Calculations on a sheet of CoO2 (two layers, turned 180°, O over Co) with LDA+U yield a highest spin moment of any atom of 1.084 Bohr magnetons.
With HSE06, we obtain for a two-dimensional crystal of BiSbTe$_{3}$ (2L, parallel orientation, Te eclipsing Te) a calculated VBM–CBM gap of 1.0 eV.
Calculations on tetragonal Mn$_{6}$Hg$_{2}$CN (P4/mmm) with SCAN yield a total magnetic moment per atom of 2.1 μ_B/atom.
With PBEsol, we obtain for orthorhombic NaAgCl$_{2}$ (Pmmm) ((3,3) superlattice) a static dielectric constant ε$_{0}$ of 9.
Calculations on Pt2SeSTe2 (P3m1) (2 + 2 superlattice) with PBE yield a density of states N(E) averaged over approximately E$_{F}$ ± 0.4 eV of 0.287 states/eV per atom.
Calculations on a two-dimensional crystal of Bi$_{3}$N$_{4}$ (double layer, interlayer rotation 180°, N–N eclipsed across the interface) with PBE yield a density of states N(E) averaged over approximately E$_{F}$ ± 0.2 eV of 0.449 states/eV per atom.
With PBEsol, we obtain for orthorhombic Fe₄NiPtB₆ (Amm2) (superlattice with a 1 + 1 repeat) a total magnetic moment per atom of 0.2 μ_B/atom.
Calculations on a two-dimensional crystal of SnSSe (double layer, interlayer rotation 180°, S–S eclipsed across the interface) with optB86b-vdW (remark: doubtful) yield an ionization energy of 5.9 eV.
Calculations on orthorhombic ordered Zr$_{0.5}$Ti$_{0.5}$NbSi$_{2}$ (Pmmm) ((1,1) superlattice) with PET-MAD-S 1.6 (machine-learned potential) yield a volume of 16 Å3/atom.
With PBEsol, we obtain for FeB-type zirconium monosilicide a volume of 17 Å3/atom. In experiments on it, the volume is 17.41 Å³/atom (diffraction).
With PBEsol, we obtain for orthorhombic ordered Cd$_{0.5}$Zn$_{0.5}$Se$_{0.5}$Te$_{0.5}$ (Pmm2) an electron effective mass m* of 0.07 m₀.
With PBEsol, we obtain for trigonal ordered Y$_{2}$Al$_{0.5}$Ga$_{0.5}$N$_{3}$ (P$\bar{3}$m1) ((2,2) superlattice) (remark: doubtful: it includes the strain energy of another functional's geometry) a heat of formation of -1.4 eV per atom.
Calculations on full-Heusler Cu$_{2}$MnIn with revPBE yield a density of states N(E) averaged over approximately E$_{F}$ ± 0.4 eV of 0.369 states/eV per atom, a spin polarization near the Fermi level of -15.80 % and a highest spin moment of any atom of 3.499 Bohr magnetons.
Calculations on monoclinic strontium selenite (P2$_{1}$/m) with PBEsol yield a volume of 15 Å3/atom. Experiment gives it a volume of 15.29 Å³/atom (295 K, diffraction).
With LDA, we obtain for tetragonal CoIrAl$_{2}$ (P4/mmm) a total magnetic moment per atom of 0.0 μ_B/atom.
With SCAN, we obtain for CoCuIn (P3m1) a density of states N(E) averaged over approximately E$_{F}$ ± 0.4 eV of 0.652 states/eV per atom, a spin polarization near the Fermi level of -43.46 % and a highest spin moment of any atom of 1.589 Bohr magnetons.